First-principles data

InAuSb2 in R3m by PET-OMat-S (machine-learned potential) => modulus of rigidity (Hill average) 6.49 GPa, VRH-averaged elastic modulus E 18.54 GPa, stiffness matrix element C11 60.40 GPa, stiffness matrix element C12 37.54 GPa, stiffness matrix element C13 36.28 GPa, stiffness matrix element C33 51.74 GPa
face-centered cubic palladium by DFT-PBE => stiffness matrix element C44 69.81 GPa, Voigt-Reuss-Hill Poisson ratio ν$_{VRH}$ 0.381, longitudinal sound velocity v$_l$ (polycrystalline) 4.407 km s⁻¹, polycrystalline shear wave velocity 1.934 km s⁻¹, θ$_D$ from the mean sound velocity 262.0 K [expt.: C44 = 71.7 GPa (at room temperature, on a single crystal), Poisson's ratio = 0.394 (fcc), longitudinal speed of sound = 4540 m/s (fcc, 293 K), transverse speed of sound = 1900 m/s (fcc), Debye temperature = 275 K]